First-principles data

Formula	Space group	System	measured	Theory	Remark	Result
Sc₄SbTe₃	No. 139	-	-	DFT (r2SCAN)	-	DOS within ~0.4 eV of EF 0.620 states/eV per atom
ScPd₂Ga	No. 225	Pb on the Ga site, with 25% lead	-	WC	-	DOS within ~0.4 eV of EF 0.511 states/eV per atom
PdPtCu₂	No. 123	-	-	WC	doubtful: the average over energy may be far from the value at the Fermi level itself, and can even change the other way	DOS within ~0.4 eV of EF 1.156 states/eV per atom
BaSrCa₂Pt	No. 123	-	-	DFT (r2SCAN)	-	DOS within ~0.4 eV of EF 0.767 states/eV per atom
Si3C2Ge	P2	-	-	optB88-vdW	doubtful: the average over energy may be far from the value at the Fermi level itself, and can even change the other way	DOS within ~0.4 eV of EF 0.097 states/eV per atom
TaNbC₂	No. 160	-	-	DFT (r2SCAN)	-	DOS within ~0.4 eV of EF 0.333 states/eV per atom
Hf5Fe2Au	I4/mcm	neutral Au vacancy, 32-atom cell	-	HSEsol	-	DOS within ~0.4 eV of EF 0.638 states/eV per atom
NbWS3Se	P3m1	-	-	hybrid DFT (HSE06)	-	DOS within ~0.4 eV of EF 0.325 states/eV per atom
GaBAsSb	No. 25	neutral As vacancy, supercell size: 32 atoms	-	DFT (r2SCAN)	doubtful: a label or description may not fit the structure that was computed	DOS within ~0.4 eV of EF 0.118 states/eV per atom
Au₄GeSb₃	No. 221	Ni on the Au site (next to 6 Sb), 1 out of 16	-	DFT (r2SCAN)	-	DOS within ~0.4 eV of EF 0.403 states/eV per atom
TaCo2Al	Fm-3m	-	ordered moment 0.75 μB (for Co)	optB86b-vdW	-	DOS within ~0.4 eV of EF 0.588 states/eV per atom; maximum site-projected spin moment 0.934 Bohr magnetons
AgInSe2	R-3m	Pt substituting for Ag, 1 in 7	-	DFT-PBEsol	-	DOS within ~0.4 eV of EF 0.301 states/eV per atom
La₂Pt₃NiAl₄	No. 115	neutral Pt vacancy (5-fold site), supercell size: 30 atoms	-	hybrid DFT (HSE06)	-	DOS within ~0.4 eV of EF 0.575 states/eV per atom
Zr₄GeP₂	No. 11	neutral Zr antisite on the Ge site, supercell size: 28 atoms	-	r2SCAN+SOC	-	DOS within ~0.4 eV of EF 0.532 states/eV per atom
Nb₂Mo₆CN₇	No. 156	-	-	AM05	-	DOS within ~0.4 eV of EF 0.325 states/eV per atom
D019 MoCo3	P63/mmc	Ni substituting for Mo, 1 in 6	-	LDA (VWN)	-	DOS within ~0.4 eV of EF 1.193 states/eV per atom; spin polarization around the Fermi energy -9.68 %; total spin moment ms of the cell 9.253 Bohr magnetons; maximum site-projected spin moment 0.782 Bohr magnetons
Ni₃Zn₃Ga	No. 166	-	-	DFT-PBEsol	-	DOS within ~0.4 eV of EF 0.445 states/eV per atom
dititanium carbide (Ti₂C)	No. 227	Y on the Ti site, with 3.12% yttrium	-	DFT (LDA)	-	DOS within ~0.4 eV of EF 0.565 states/eV per atom
TaRu₃Al₂	No. 123	-	-	DFT (r2SCAN)	-	DOS within ~0.4 eV of EF 0.375 states/eV per atom
Rh2Si	Pnma	Al substituting for Si, 1 in 8	-	SG4	-	DOS within ~0.4 eV of EF 0.673 states/eV per atom
Ta3MoS7Se	R3m	neutral Ta vacancy (site 3 of 3), 36-atom cell	-	rev-vdW-DF2	-	DOS within ~0.4 eV of EF 0.527 states/eV per atom
Sc₃In₂Al	No. 123	-	-	DFT-PBEsol	-	DOS within ~0.4 eV of EF 0.823 states/eV per atom
HfTi₂TaS₂Te₅Se	No. 6	-	-	rVV10	-	DOS within ~0.4 eV of EF 0.507 states/eV per atom; excess enthalpy over a mechanical mixture of Pm Hf₃TaS₂Te₅Se and Pm Ti₃TaS₂Te₅Se -11.49 meV atom⁻¹
Au₃Cu₁₂Zn₁₀Ag₂	No. 42	middle pair	-	DFT (r2SCAN)	-	DOS within ~0.4 eV of EF 0.290 states/eV per atom